Q: What does r2SCAN meta-GGA give for Li2Mn4GaGe (space group P4/mmm)?
A: The average volume per atom is 14.2 Å³/atom.

Experimentally, Ge2ON2 (Cmc21) has a volume of 13.68 Å³/atom (diffraction).
Q: What does r2SCAN meta-GGA give for orthorhombic Ge<sub>2</sub>ON<sub>2</sub> (space group Pnnm, No. 58)?
A: The average volume per atom is 14.1 Å³/atom.

Task: estimate the r2SCAN meta-GGA result for orthorhombic RhVO<sub>4</sub> (space group Cmmm, No. 65).
Answer: average volume per atom 10.0 Å³/atom

Task: estimate the r2SCAN+rVV10 result for triclinic ScIrS<sub>3</sub> (space group P-1, No. 2).
Answer: average volume per atom 19.1 Å³/atom

Task: estimate the r2SCAN meta-GGA result for monoclinic Ca<sub>5</sub>GeP<sub>2</sub> (space group C2, No. 5).
Answer: average volume per atom 26.7 Å³/atom

Q: What does r2SCAN+rVV10 give for monoclinic CrZn<sub>3</sub>P<sub>4</sub> (space group P2<sub>1</sub>/c, No. 14)?
A: The average volume per atom is 16.2 Å³/atom.

Task: estimate the r2SCAN+rVV10 result for LaGeO2(PO4) (space group P-1).
Answer: average volume per atom 12.2 Å³/atom

Q: What does r2SCAN+rVV10 give for monoclinic LaBiZnO<sub>4</sub> (space group Pc, No. 7)?
A: The average volume per atom is 14.7 Å³/atom.

Q: What does r2SCAN meta-GGA give for orthorhombic YB (space group Cmcm, No. 63)?
A: The average volume per atom is 18.5 Å³/atom.

Task: estimate the r2SCAN meta-GGA result for MnFeGa2 (space group Pmmn).
Answer: average volume per atom 13.4 Å³/atom

Q: What does r2SCAN meta-GGA give for Ga2TaO3 (space group Pm)?
A: The average volume per atom is 14.8 Å³/atom.

Q: What does r2SCAN meta-GGA give for ThB (space group Pnma) (no spin)?
A: The average volume per atom is 19.7 Å³/atom.